KPrSe₄Si (P2₁, #4) by HSE06 hybrid DFT (remark: 4f levels left out) → calculated bandgap 3.03 eV
Ag₁₆Cu₈NP₇S₃₂ (I4̄, #82) by r2SCANh → calculated bandgap 1.50 eV
LaWN3 (R3c) by QSGW → calculated bandgap 2.18 eV [experiment: band gap = 1.2 eV (powder)]
Ba₂Hg (I4/mmm, #139) by r2SCAN+rVV10 → calculated bandgap 0.00 eV
Be2TeSe (I-42d) by HSE06 hybrid DFT → calculated bandgap 2.93 eV
AsBi₁₁F₃₆ (C2, #5) by r2SCAN0 → calculated bandgap 7.48 eV
Al₂BeN₄Si (Pc, #7), start: r²SCAN by GW (G0W0 from r2SCAN) → calculated bandgap 7.30 eV
Cd₈RhTe₁₂Zn₃ (P1, #1) by r2SCAN+rVV10 → calculated bandgap 0.65 eV